First-principles data

rev-vdW-DF2 run on V2Pt3S4Se6 in P3m1 finished: density of electronic states g(E) within roughly 0.4 eV on either side of the Fermi level = 0.488 states/eV per atom, near-EF spin polarization = 64.69 %, largest on-site spin moment = 1.327 μB
r2SCAN run on Ti5ZnTl2 in I4/mmm finished: V/N = 18.0 Å^3/atom
r2SCAN run on Pd12In2AlGa in I4/mmm, on the lattice of Ni12In2AlGa finished: density of electronic states g(E) within roughly 0.4 eV on either side of the Fermi level = 0.554 states/eV per atom
LDA run on Rh2MnTa in #123 (remark: doubtful: it includes the strain energy of another functional's geometry) finished: heat of formation = -0.16 eV/atom
PBEsol run on Zn2SnAs3 in Cm (remark: doubtful: it relaxed to a cell whose proportions differ from the given one's by over 8%) finished: heat of formation = -0.08 eV/atom
mBEEF run on Ga2InBAs4 in #160 finished: density of electronic states g(E) within roughly 0.2 eV on either side of the Fermi level = 0.031 states/eV per atom
PBEsol run on CaO2 in #33 (remark: doubtful) finished: directionally averaged hole effective mass (harmonic mean) = 3.523 mₑ
MACE-MPA-0 (machine-learned potential) run on wurtzite-stannite ZnCu2SiS4, uniaxial strain ∥ [010]: +3% finished: V/N = 18.7 Å^3/atom [lab value: unstrained ZnCu2SiS4 (Pmn21): volume 18.26 Å³/atom (296 K, diffraction)]
SevenNet-l3i5 (machine-learned potential) run on Mo3CrN4 in R-3m (remark: without LO-TO splitting) finished: top zone-centre optical mode = 601 cm-1
PET-OMat-S (machine-learned potential) run on PdV2Si2 in #127, ε_biax = -0.75% in the (001) plane finished: V/N = 13.5 Å^3/atom
SCAN run on Ca2N2S in C2/c (remark: doubtful: it includes the strain energy of another functional's geometry) finished: heat of formation = -1.31 eV/atom
r2SCAN run on MgIn2SiO6 in R-3, on the lattice of MgY2SiO6 finished: elastic constant C13 = 57.08 GPa, elastic constant C33 = 293.3 GPa, elastic constant C44 = 80.37 GPa, ν (Hill average) = 0.252, isotropic aggregate VP = 6.762 km s⁻¹, polycrystalline shear wave velocity = 3.892 km s⁻¹